(010) scandium niobate surface [C2/c], d_slab = 15.7 Å by hybrid DFT (HSE06) (remark: doubtful: the cells may differ in a second way, such as a distortion that only some of them made, so their differences needn't come from the stated change) => calculated band gap Eg 4.98 eV; vs experiment: ScNbO4 (P2/c): optical gap 4.8 eV (from a fit with excitons, not a Tauc plot, at room temperature, by diffuse reflectance, on a powder)
zircon lutetium orthovanadate, Ag atom occupying a vanadium lattice site (Ag_{V}), dopant: Ag, 16.7% by vdW-DF-C09 => calculated largest Eg near the Fermi energy 1.913 eV, calculated ε(lowest unoccupied) − ε(highest occupied) 0.605 eV; vs experiment: undoped LuVO4 (I41/amd): band gap 3.76 eV (optical absorption)
Zr₃Sc₆S₂O [C2/m] by r2SCAN+D3(BJ) => electronic density of states near the Fermi level (within about 0.4 eV) 0.879 states/eV per atom, ΔE_mix vs. Cmmm Sc₂ZrO and Cmmm Sc₂ZrS 24.46 meV atom⁻¹
gadolinium pyrosilicate [C2/m], In atom occupying a Si lattice site (In_{Si}), substituted fraction x = 1/6 by DFT-PBEsol => substitution energy 7.41 eV
Fe3Co4 [R-3m], Mn substituting for Co (site 2 of 2), 1 in 16 by hybrid DFT (HSE06) => electronic density of states near the Fermi level (within about 0.4 eV) 0.238 states/eV per atom, spin polarization P close to the Fermi level -14.41 %, net spin magnetisation per cell 68.88 μ_B, max. atomic spin moment ms 3.861 μ_B
W2V2S5Te3 [P3m1] by rVV10 => electronic density of states near the Fermi level (within about 0.4 eV) 0.387 states/eV per atom, spin polarization P close to the Fermi level -21.96 %, max. atomic spin moment ms 0.808 μ_B
CoLa₂SrBaTe₂O₁₂ [R3] by DFT (r2SCAN) => ΔHf -2.42 eV/atom
AuNi₄Sc [F4̄3m], neutral Au on the Ni site (Au_{Ni}), 24 atoms per supercell by DFT (r2SCAN) => electronic density of states near the Fermi level (within about 0.4 eV) 0.874 states/eV per atom
(111) Ru₆Nb₂B surface [Fm3̄m], d_slab = 4.5 Å by hybrid DFT (HSE06) => electronic density of states near the Fermi level (within about 0.2 eV) 0.930 states/eV per atom
Ga₂Rh₄La₃ [C2/m] by HSEsol => electronic density of states near the Fermi level (within about 0.2 eV) 0.481 states/eV per atom
(100) sodium copper trifluoride surface [Pnma], d_slab = 8.3 Å by DFT-PBEsol => total magnetic moment per atom 0.18 μ_B/atom
(101) AuFe₂Zr₃ surface [P4/mmm], d_slab = 11.8 Å by hybrid DFT (HSE06) (remark: doubtful) => electronic density of states near the Fermi level (within about 0.2 eV) 0.529 states/eV per atom
InY₅Se₄ [I4/m] by DFT-PBEsol => V/N 24.2 Å^3/atom
VPb₂O₄ [I4/mmm] by hybrid DFT (HSE06) (remark: doubtful) => calculated band gap Eg 0.67 eV
Li2MgTiO4 [I-4m2], (100) surface, 8.1 Å film by hybrid DFT (HSE06) => mean NN distance 1.941 angstrom, vertical distance between the film's topmost and bottommost nuclei 6.649 angstrom, closest atom–atom distance 1.791 angstrom
(110) CuPd₂Fe surface [P4/mmm], d_slab = 5.8 Å by optPBE-vdW (remark: doubtful: it includes the strain energy of another functional's geometry) => γ_surf 1.67 J m⁻²